SG4 run on Ba2NI (space group R-3m) finished: lowest ω_opt(Γ) (< 0 if imaginary) = 47.91 cm^-1
hybrid DFT (HSE06) run on TiVMoRuN2 (space group C2) finished: calculated bandgap energy = 0.00 eV
PET-OMat-S (machine-learned potential) run on orthorhombic OsB2 (space group Pmmn), (001) in-plane biaxial strain of -1% finished: V/N = 9.1 Å³/atom [observed: unstrained OsB2 (Pmmn): volume = 9.18 Å³/atom (diffraction)]
DFT (r2SCAN) run on Cs2Na3LiP2 (space group Pm) finished: highest zone-center phonon frequency of the computed cell = 311.1 cm^-1
DFT (r2SCAN) run on MnCo3 (space group Pm-3m) finished: V/N = 11.7 Å³/atom
PET-MAD-S 1.6 (machine-learned potential) run on Cs2TiSe3 (space group Cmcm), (010) in-plane biaxial strain of +2% finished: total energy per atom referenced to zero strain = 3.605 meV/atom, average in-plane stress (σxx + σyy)/2 (tensile > 0) = 0.795 GPa
DFT (r2SCAN) run on BaCaF2 (space group R-3m), +0.8% strain applied along the [11-20] axis finished: V/N = 26.4 Å³/atom
PBEsol+SOC run on ZrCr2Mn (space group F-43m), lattice parameters set to TiCr2Mn values finished: calculated bandgap energy = 0.00 eV
hybrid DFT (HSE06) run on TaNbAu10 (space group C2/m) finished: density of states N(E) averaged over approximately EF ± 0.4 eV = 0.504 states/eV per atom
BEEF-vdW run on Pd4Pt4Ag (space group I4/mmm) finished: density of states N(E) averaged over approximately EF ± 0.4 eV = 1.544 states/eV per atom, energy of mixing ΔE_mix (reference states: Pt8Ag and Pd8Ag, both in space group I4/mmm) = -16.21 meV/atom
hybrid DFT (HSE06) run on V9Ti2Re (space group Cmmm) finished: V/N = 13.8 Å³/atom
DFT-PBEsol run on AgBiO2 (space group P2_1/m) finished: energy difference ΔE with respect to the C2/m phase = -38.99 meV/atom
hybrid DFT (HSE06) run on SnGe9 (space group Imm2) finished: ΔEf = 0.02 eV/atom
hybrid DFT (HSE06) run on Ti4Te3Se (space group C2) finished: bulk modulus B0 = 109 GPa
DD-r2SCANH run on MgSnO2 (space group I4mm) finished: calculated bandgap energy = 3.95 eV
rev-vdW-DF2 run on HfNiP (space group P-6m2), +2.4% biaxial strain in the (0001) plane finished: density of states N(E) averaged over approximately EF ± 0.2 eV = 0.571 states/eV per atom, avg. Fermi velocity vF = 4.121 10⁵ m/s, total energy per atom referenced to zero strain = 18.33 meV/atom, average in-plane stress (σxx + σyy)/2 (tensile > 0) = 8.568 GPa
hybrid DFT (HSE06) run on Mg3ZnSi2O8 (space group Cm) finished: ρ = 4.383 g cm⁻³, mean nearest-neighbour (NN) spacing = 1.847 angstrom, a = 9.405 angstrom, b = 2.760 angstrom, length of lattice vector c = 9.415 angstrom, conventional unit-cell parameter β = 90.01 deg
SCAN+rVV10 run on Cd2HgS2Se (space group Imm2) finished: directionally averaged hole effective mass (harmonic mean) = 0.178 m₀
rVV10 run on Mo2SSeTe2 (space group P3m1) finished: lowest ω_opt(Γ) (< 0 if imaginary) = 24.96 cm^-1
revPBE0 run on Ta2O5 (space group Cmmm) finished: calculated Eg^dir = 5.003 eV [observed: Ta2O5 (Amm2): band gap = 4.0 eV (powder, diffuse reflectance)]
hybrid DFT (HSE06) run on stannite Cu2HgSnTe4, under +0.75% shear between [110] and [001] finished: calculated bandgap energy = 0.36 eV
vdW-DF2 run on Ir2NiAgAl4 (space group Cmmm) finished: V/N = 15.0 Å³/atom
DFT (r2SCAN) run on YAgPb2S4 (space group P2/m), lattice parameters set to YAgSn2S4 values finished: lowest ω_opt(Γ) (< 0 if imaginary) = 23.19 cm^-1, orientationally averaged electronic relative permittivity εr,∞ = 9.579, orientationally averaged refractive index in the long-wavelength limit = 3.095
GAM run on K2HfBr6 (space group C2/m) finished: calculated Eg^dir = 3.176 eV